When CaSb (11-20) in R3m (t$_{film}$ = 9.7 Å) is calculated with HISS, the calculated E$_{g}$ (direct) is 0.549 eV. When rubidium calcium fluoride (100) in P4/mbm (t$_{film}$ = 12.5 Å) is calculated with PET-MAD-S 1.6 (machine-learned potential), the E$_{surf}$ is 0.61 J/m². We ran vdW-DF3-opt1 on the (10-10) surface of Au3Cu2Zn3 in P-62m (18.1 Å film) (remark: doubtful: it includes the strain energy of another functional's geometry) and found that its E$_{surf}$ is 1.25 J/m². When a (110) film of Hf2ZnIn (about 8 Å thick, with Al for the outermost In) is calculated with v2-sregTM, the vacuum work function is 3.95 eV. When MgO$_{3}$Zn$_{2}$ in Amm2 is calculated with vdW-DF, the calculated maximum gap around the Fermi energy is 1.599 eV and the calculated HOMO-LUMO energy gap ΔE$_{HL}$ is 1.599 eV. Experiment gives MgO3Zn2 (alloy, P63mc) a band gap of 3.99 eV (film, optical transmission). When $\mathrm{In_{Y}}^{×}$ in AgAuIn$_{3}$PtY$_{3}$ in P3 (27-atom simulation cell) is calculated with r2SCAN, the D(E) averaged from about 0.4 eV below to about 0.4 eV above E$_{F}$ is 0.392 states/eV per atom. When Bi$_{2}$S$_{2}$Te in Cm is calculated with HSE06+D3, the lattice constant a is 7.131 Å, the cell parameter along the b axis is 4.116 Å, the c lattice constant is 10.10 Å, the mass density is 7.032 g/cm³, the mean distance to the closest neighbouring atom is 2.884 Å and the mean bond length at the S site for 3-fold coordination is 2.853 Å. When InPd$_{2}$Th$_{2}$ in P4/mbm is calculated with PBEsol, the E$_{f}$ is -0.79 eV atom⁻¹. When CoNiZn$_{2}$ (110) in Fm-3m (t$_{film}$ = 4.0 Å) is calculated with PBEsol, the magnetic moment is 0.25 Bohr magnetons per atom. We ran PBEsol on a (110) film of Ge$_{4}$MoW (approximately 9 Å thick, with Ta on the outermost Mo sites) and found that its vacuum work function is 4.30 eV. When Al$_{5}$Cu$_{3}$ in C2/m is calculated with r2SCAN, the D(E) averaged from about 0.2 eV below to about 0.2 eV above E$_{F}$ is 0.310 states/eV per atom. We ran HSE06 on $\mathrm{Vac_{Ag}}^{×}$ (site 1 of 6) in Ag$_{6}$Pt$_{5}$ in Cm (33-atom supercell, Ag-rich conditions) (remark: doubtful: it includes the strain energy of another functional's geometry) and found that its defect formation enthalpy ΔH$_{f}$ is 0.81 eV. We ran r2SCAN on N$_{2}$SiTi$_{3}$ in P6$_{3}$/mmc and found that its lattice constant a is 2.971 Å and its c lattice constant is 17.75 Å. When $\mathrm{Vac_{Ca}}^{×}$ in Ca$_{2}$O$_{4}$Ti in Fddd (28-atom simulation cell) is calculated with r²SCAN+rVV10, the net spin magnetization integrated over the cell is 2 μ_B and the maximum site-projected spin moment is 0.365 μ_B. When Pt2NiCuAl6 in P3m1 is calculated with HSE06, the D(E) averaged from about 0.4 eV below to about 0.4 eV above E$_{F}$ is 0.170 states/eV per atom. When $\mathrm{Mg_{Pd}}^{×}$ (site 2 of 5) in MgPd$_{14}$Ti in P4/mmm (32-atom cell, chemical potentials of the pure elements) is calculated with PBEsol, the defect formation enthalpy ΔH$_{f}$ is -1.88 eV. When mercury sulfide in Pnma is calculated with mBJ, the CBM effective mass is 0.60 m0. In the lab, HgS (zinc blende, F-43m) shows an electron mass of 0.05 m_e. We ran r2SCAN on CCrN$_{3}$W$_{3}$ in P3m1 and found that its lattice constant a is 2.839 Å and its c lattice constant is 11.17 Å. We ran PBEsol on $\mathrm{Mn_{Cu}}$ (site 1 of 4) in Au$_{2}$Cu$_{4}$PdSn$_{5}$ in P3m1 (site fraction 1/12) (remark: doubtful) and found that its net spin magnetization integrated over the cell is 2.767 μ_B. We ran PBEsol on $\mathrm{Au_{Pb}}$ (site 2 of 2) in PZT 50/50 in R3m (site fraction 1/8) and found that its substitution energy E$_{sub}$ is 4.12 eV. When O$_{4}$Ti$_{3}$Zr$_{5}$ in Cm is calculated with r2SCAN, the mean bond length at the Ti site for 3-fold coordination is 2.213 Å and the mean bond length at the Zr site for 3-fold coordination is 2.289 Å. We ran PET-OMat-S (machine-learned potential) on Cu$_{2}$Ti in P6$_{3}$/mmc (remark: without LO-TO splitting) and found that its highest phonon wavenumber at q = 0 (without LO–TO splitting) is 331 1/cm. We ran rVV10 on Hf$_{3}$S$_{2}$Se$_{6}$V in Cm and found that its D(E) averaged from about 0.4 eV below to about 0.4 eV above E$_{F}$ is 0.376 states/eV per atom, its electron spin polarization in an energy window around E$_{F}$ is 67.57 % and its maximum site-projected spin moment is 1.235 μ_B. When Cr$_{4}$MgMnSe$_{8}$ in F-43m is calculated with SCAN, the maximum site-projected spin moment is 4.356 μ_B.